{"formula": "tetragonal NaYAsBr", "sg": "P4/mmm", "xc": "r2SCAN meta-GGA", "net spin moment [μB/atom]": 0.0}
{"formula": "CaSb2", "sg": "P21/m", "xc": "r2SCAN meta-GGA", "net spin moment [μB/atom]": 0.0}
{"formula": "orthorhombic RbCrClF2", "sg": "Cmcm", "xc": "r2SCAN+U", "net spin moment [μB/atom]": 0.0}
{"formula": "trigonal Ir3Si2", "sg": "P-3m1", "xc": "r2SCAN meta-GGA", "crystallographic density D_x [g cm⁻³]": 14.90, "E_compound − E_competing phases [meV/atom]": -83, "atomization energy per atom [eV per atom]": 6.82, "density of states at the Fermi level [per eV per atom]": 0.20, "expt.": "Ir3Si2 (hexagonal, P63/mmc): density 15.22 g/cm³"}
{"formula": "orthorhombic CsBiHf2O6", "sg": "Pmm2", "xc": "r2SCAN meta-GGA", "atomic volume [Å3/atom]": 15}
{"formula": "rhombohedral MgFeO3", "sg": "R3", "xc": "r2SCAN meta-GGA", "largest atomic magnetic moment [μ_B]": 3.74, "magnetisation μ_0M [T]": 0.24, "energetic preference for ferromagnetism over the lowest-lying alternative ordering [meV per magnetic atom]": -40}
{"formula": "orthorhombic Y3Rh", "sg": "Pnma", "xc": "DFT (PBE)", "atomic volume [Å3/atom]": 27}
{"formula": "Hf2Zr2Zn3", "sg": "I4/mmm", "xc": "r2SCAN meta-GGA", "shear modulus G [GPa]": 50, "modulus of elasticity in tension [GPa]": 132}
{"formula": "cubic Rh3Zn5", "sg": "Im-3m", "xc": "r2SCAN+rVV10", "ΔH_f [eV per atom]": -0.4}
{"formula": "CdSeO3", "sg": "Pnma", "xc": "r2SCAN+rVV10", "net spin moment [μB/atom]": 0.0}
{"formula": "HfRhSi", "sg": "Pnma", "xc": "r2SCAN meta-GGA", "ΔH_f [eV per atom]": -1.1}
{"formula": "tetragonal LaOBr (lanthanum oxybromide)", "sg": "P4/nmm", "xc": "r2SCAN meta-GGA", "shear modulus G [GPa]": 28, "modulus of elasticity in tension [GPa]": 68}
{"formula": "rhombohedral La2SCl2", "sg": "R-3m", "xc": "r2SCAN+rVV10", "atomic volume [Å3/atom]": 28}
{"formula": "orthorhombic ScGa2", "sg": "Imma", "xc": "DFT (PBE)", "net spin moment [μB/atom]": 0.0}
{"formula": "tetragonal Sr2FeTiO6", "sg": "P4/mmm", "xc": "r2SCAN+U", "crystallographic density D_x [g cm⁻³]": 5.32, "E_compound − E_competing phases [meV/atom]": 22, "density of states at the Fermi level [per eV per atom]": 0.11}
{"formula": "Cr2VO5", "sg": "C2/c", "xc": "r2SCAN+U", "largest atomic magnetic moment [μ_B]": 2.36, "magnetisation μ_0M [T]": 0.00, "energetic preference for ferromagnetism over the lowest-lying alternative ordering [meV per magnetic atom]": -40}
{"formula": "orthorhombic SmGaSb2", "sg": "C2221", "case": "compare: mixture", "xc": "RPBE", "remark": "4f levels left out", "volume calculated with the RPBE functional [Å3/atom]": 27.31, "E_form (GGA-RPBE) [eV per atom]": -0.622, "expt.": "volume 25.77 Å³/atom (295 K, diffraction)"}
{"formula": "tetragonal Mn3AlH", "sg": "P4mm", "xc": "r2SCAN meta-GGA", "atomic volume [Å3/atom]": 11}
{"formula": "tetragonal BeB2F8", "sg": "I-42d", "xc": "a learned potential, on a structure that the potential relaxed and DFT didn't", "volume after relaxation with a machine-learning interatomic potential instead of DFT [Å3/atom]": 14.56, "MLIP formation energy (MLIP-relaxed structure, no DFT relaxation) [eV per atom]": -3.137, "machine-learned force field energy above the hull of competing phases (MLFF-optimised geometry, not optimised by DFT) [meV/atom]": 38}
{"formula": "NiAs-type manganese(II) oxide", "sg": "P63/mmc", "xc": "r2SCAN meta-GGA", "net spin moment [μB/atom]": 0.0}
{"formula": "cubic LiScPb", "sg": "F-43m", "xc": "r2SCANh", "atomic volume [Å3/atom]": 26}
{"formula": "tetragonal Tl2CuMnFeTe4", "sg": "P4222", "xc": "r2SCAN+rVV10", "atomic volume [Å3/atom]": 28}
{"formula": "tetragonal TlHg2AsBr2", "sg": "I-42d", "xc": "r2SCAN+rVV10", "atomic volume [Å3/atom]": 31}
{"formula": "orthorhombic EuTa2B6", "sg": "Immm", "xc": "r2SCAN meta-GGA", "K_0 [GPa]": 213}